Computed values

orthorhombic NbTi2SnO8 (space group Imm2, No. 44) was studied in SevenNet-0 (machine-learned potential), where its Hill-averaged shear modulus GH equals 77.85 GPa, its polycrystalline Young's modulus (Hill) equals 204.8 GPa, its ν (Hill average) equals 0.315, its polycrystalline longitudinal elastic wave velocity vl equals 7.462 km s⁻¹, its S-wave velocity of the polycrystalline material equals 3.875 km s⁻¹ and its elastic-constant Debye temperature TD equals 570.1 K.
Within SCAN, monoclinic ordered Ta0.6Nb0.4N (space group Cm, No. 8) is found to have a DOS within ~0.2 eV of EF of 0.044 states/eV per atom.
orthorhombic ordered Mg0.5Zn0.5O (space group Pmc21, No. 26) was studied in MACE-MPA-0+D3(BJ) (machine-learned potential), where its V/N equals 12.0 Å3/atom.
T-La2CuO4 (space group I4/mmm) (+2.4% biaxial strain in the (110) plane) was studied in DFT-PBE, where its V/N equals 14.1 Å3/atom. In the lab, unstrained La2CuO4 (Cmce) shows a volume of 13.63 Å³/atom (diffraction).
cubic PtAl (space group Pm-3m, No. 221) (at the lattice parameters of NiAl) was studied in PET-OMat-S (machine-learned potential) (remark: without LO-TO splitting), where its maximum zone-center phonon frequency (no LO-TO splitting) equals 352 1/cm.
Ti2SSe3 (space group P3m1) (on the lattice of Sn2SSe3) was studied in PBE+D3(BJ) (remark: doubtful), where its DOS within ~0.2 eV of EF equals 0.224 states/eV per atom.
Within PET-OMat-S (machine-learned potential), tetragonal Zr2Ag (space group I4/mmm, No. 139) (under an applied pressure of 1.5 GPa) is found to have a frequency of the lowest Γ-point optical mode (negative values denote imaginary frequencies) of 114.7 1/cm.
ZnTe (space group P63mc) (at 4 GPa) was studied in PET-MAD-S 1.6+D3(BJ) (machine-learned potential), where its V/N equals 26.1 Å3/atom. In experiments on ZnTe (F-43m) at ambient pressure, the volume is 28.22 Å³/atom (diffraction).
Within DFT-PBEsol, orthorhombic CdMnGeO4 (space group Imma, No. 74) (biaxially strained by +2.4% in the (001) plane, cell otherwise fixed) is found to have a maximum spin magnetic moment on a single atom of 3.892 μB, an E_strained − E_unstrained of 11.14 meV per atom and an average in-plane normal stress (+ tensile, − compressive) of 6.289 GPa.
hexagonal InAlO3 (space group P63/mmc, No. 194) (+1% axial strain in the [0001] direction) was studied in DFT-PBEsol, where its mean transverse normal strain equals -0.299 %.
Within DFT (r2SCAN), cubic CoCu3 (space group Pm-3m, No. 221) is found to have a total magnetic moment per atom of 0.42 μ_B/atom.
Within revPBE, monoclinic ScCu2InO4 (space group P2/m, No. 10) (biaxially strained by +1% in the (001) plane, cell otherwise fixed) is found to have a calculated minimum direct band gap of 1.153 eV.
Within SevenNet-0 (machine-learned potential), In6P5As (space group C222) is found to have a Hill-averaged shear modulus GH of 27.58 GPa, a polycrystalline Young's modulus (Hill) of 71.02 GPa, a ν (Hill average) of 0.288, an empirical Vickers hardness estimate of 4.165 GPa, a polycrystalline longitudinal elastic wave velocity vl of 4.415 km s⁻¹ and a S-wave velocity of the polycrystalline material of 2.411 km s⁻¹.
Within HSE06@PBE, rhombohedral Li2TaNbS6 (space group R3, No. 146) ((0001) plane strained biaxially by -1%) is found to have a calculated bandgap energy of 1.73 eV.
Within PET-OMat-S+D3(BJ) (machine-learned potential), orthorhombic ScSn2BiO6 (space group Imm2, No. 44) ((001) plane strained biaxially by -4.5%) is found to have a V/N of 14.6 Å3/atom.
Within PET-OMat-S (machine-learned potential), Sn2PbSi5 (space group Cmm2) (-1% biaxial strain in the (001) plane) is found to have a V/N of 26.0 Å3/atom.